Calculated properties

Q: What does SevenNet-l3i5 (machine-learned potential) give for ZrNiSi₂ [Pmn2₁]?
A: The volume is 14.6 Å³ per atom.

Measurements on SiO2 (P3221) find a volume of 12.55 Å³/atom (diffraction).
Task: estimate the rigid-ion Morse (force field) result for α-quartz silicon(IV) oxide.
Answer: volume 12.7 Å³ per atom

Q: What does PBE give for ordered Cs₀.₅Li₁.₅S [P3̄m1]?
A: The volume is 34.0 Å³ per atom.

Q: What does PET-MAD-S 1.6+D3(BJ) (machine-learned potential) give for BiSb₃Te₆ [Pm]?
A: The volume is 33.4 Å³ per atom.